Simulation summary

[r²SCAN] lithium aluminum hydride (LiAlH4) (#20): density = 0.77 g/cm³, cohesive energy = 2.60 eV/atom; vs measured: LiAlH4 (P21/c): density = 917 kg/m³ (298 K), cohesive energy = 1472.7 kJ/mol (298 K)
[vdW-DF-cx] HfGePo2Te2 (#8): formation energy = -0.4 eV per atom
[GGA-PBEsol] GaRe2O6 (#136): density = 9.60 g/cm³, states at Fermi level = 0.27 per eV per atom
[RPBE] Sn3Ge2O10 (#14), compare: mixture: volume in RPBE = 11.51 Å³ per atom, formation energy in RPBE = -1.357 eV per atom
[r2SCAN+U] Cs5Co2F12 (#83): formation energy = -2.6 eV per atom
[r2SCAN+rVV10] zincblende silver iodide: volume = 35 Å³ per atom; vs measured: volume = 34.31 Å³/atom (diffraction)
[r²SCAN] MnFe2S4 (#31): volume = 21 Å³ per atom
[r2SCAN+rVV10] Re2TcO8Cl2 (#2): magnetic moment = 0.0 μB per atom
[r2SCAN+rVV10] NbCl4 (C2/m): volume = 24 Å³ per atom; vs measured: volume = 24.57 Å³/atom (diffraction)
[HSE] CsRbTe (#62): theoretical band gap = 2.5 eV
[r²SCAN] NaMnH3 (C2/m): magnetic moment = 0.0 μB per atom
[r2SCAN+U+rVV10] Rb2MnF5 (#123): density = 3.64 g/cm³, energy above competing phases = -4 meV/atom
[r²SCAN] Ra2GaTaO6 (Fm-3m): formation energy = -2.9 eV per atom
[r2SCAN+U+rVV10] CaFe2Cl6 (#12): formation energy = -1.7 eV per atom
[r2SCAN+U] PdVF7 (#8): largest atomic moment = 1.28 μB, magnetisation = 0.00 T, lead of parallel spins over the best other order = -125.8 meV per magnetic atom
[r²SCAN] NiFe(CN)4 (#65) (remark: the magnetic order is undecided): largest atomic moment = 1.67 μB, magnetisation = 0.14 T, lead of parallel spins over the best other order = 0.0 meV per magnetic atom
[r²SCAN] P2TeO7 (#4): magnetic moment = 0.0 μB per atom
[r²SCAN] Li2CoSi3 (#212): volume = 13 Å³ per atom
[HSE] AgAuF4 (C2/m): theoretical band gap = 2.4 eV
[r2SCAN+D4] Si2H5Cl3 (#1): formation energy = -0.6 eV per atom
[HSE] LaPd3S4 (#223): theoretical band gap = 0.0 eV
[r2SCAN+rVV10] La2BiI2 (#164): magnetic moment = 0.0 μB per atom
[r2SCAN+U] tetragonal LiYO2: magnetic moment = 0.0 μB per atom
[r²SCAN] gadolinium borate (GdBO3) (#11): bulk modulus = 123 GPa; vs measured: GdBO3 (monoclinic pseudo-vaterite, C2/c): bulk modulus = 170 GPa (nanostructure, 300 K, synchrotron powder XRD in diamond anvil cell)
[HSE] Ba2PdUO6 (#87): theoretical least direct gap = 2.74 eV
[GGA-PBE] B4O5S (#5): density = 0.79 g/cm³, energy above competing phases = -5 meV/atom, cohesive energy = 6.43 eV/atom
[r2SCAN+U] Mn5O9 (#10): largest atomic moment = 3.19 μB, magnetisation = 0.00 T, lead of parallel spins over the best other order = -22 meV per magnetic atom
[r2SCAN+rVV10] KCuSe (#194): formation energy = -0.8 eV per atom
[r2SCAN+rVV10] KNaIrO4 (C2/c), element: Na: field gradient Vzz at Na = -0.67 10²¹ V/m², asymmetry η of the gradient at Na = 0.92, quadrupole coupling of ²³Na = 1.68 MHz, quadrupole resonance frequency of ²³Na = 0.95 MHz
[r²SCAN] La3Ir2Pt (#167): magnetic moment = 0.0 μB per atom
[DD-r2SCANH] LiSiBO4 (#20): theoretical band gap = 10.7 eV
[r²SCAN] K2Ca2Ir2O9 (C2): volume = 13 Å³ per atom